Computed values

According to HSE06 with spin-orbit coupling, Ruddlesden–Popper Sr3Ti2O7 (I4/mmm) (on the r2SCAN structure) has a calculated least direct gap of 3.71 eV. According to DD-RSH-CAM with spin-orbit coupling, 1T-ZrSe2 (P-3m1) (on the r2SCAN+rVV10 structure) has a calculated least direct gap of 1.69 eV. In experiments on it, the smallest direct gap is 1.61 eV. According to r2SCANh, melilite-type Sr₂CdGe₂OS₆ has a calculated least direct gap of 3.69 eV. Experiment gives it a band gap of 2.95 eV (optical). According to GLLB-SC, anti-La2O3-type Mg₃Sb₂ (geometry optimized at the r²SCAN+rVV10 level) has a calculated least direct gap of 2.02 eV. At the evGW0 level, hexaindium heptasulfide (In₆S₇) (No. 11) (r2SCAN-optimized structure) shows a calculated least direct gap of 1.14 eV. In experiments on it, the band gap is 0.93 eV (optical band-edge spectroscopy). According to G0W0 from r2SCAN, Pb₂Nb₂O₃(SeO₃)₄ (No. 15) (r2SCAN-optimized structure) has a calculated least direct gap of 4.65 eV. At the rVV10 level, Na2WO4 (Fd-3m) shows a calculated least direct gap of 4.77 eV. At the optB86b-vdW level, LiCaAlF6 (P-31c) shows a calculated least direct gap of 7.92 eV. Measurements on it find an optical gap of 11.07 eV (VUV absorption edge at 112 nm). At the SCAN level, silver antimonate (AgSbO₃) (No. 227) shows a calculated least direct gap of 0.83 eV. Measurements on it find a band gap of 2.3 eV (powder, spectroscopic ellipsometry). At the QSGW with the vertex level, defect chalcopyrite HgIn₂Te₄ (No. 82) (geometry optimized at the r²SCAN+rVV10 level) shows a calculated least direct gap of 1.51 eV. When it is measured, the band gap is 0.86 eV (defect chalcopyrite (uncertain), 298 K). According to PBE+D3, gold(III) chloride (AuCl₃) (No. 14) has a calculated least direct gap of 1.20 eV. According to HSEsol, Na₃VB₆O₁₃ (No. 19) has a calculated least direct gap of 5.38 eV. At the CAM-B3LYP level, RbPSe₆ (No. 29) (geometry optimized at the r²SCAN+rVV10 level) shows a calculated least direct gap of 5.33 eV. According to HSE06, sulvanite Cu₃VS₄ has a calculated least direct gap of 2.39 eV. At the HSE06+D3 level, Ba2NiWO6 (Fm-3m) shows a calculated least direct gap of 4.69 eV. In the lab, it shows a band gap of 3.2 eV (powder, UV-visible diffuse reflectance). According to vdW-DF3-opt2, thallium arsenic selenide (Tl₃AsSe₃) (No. 160) has a calculated least direct gap of 0.46 eV. As measured, it has a band gap of 1.3 eV.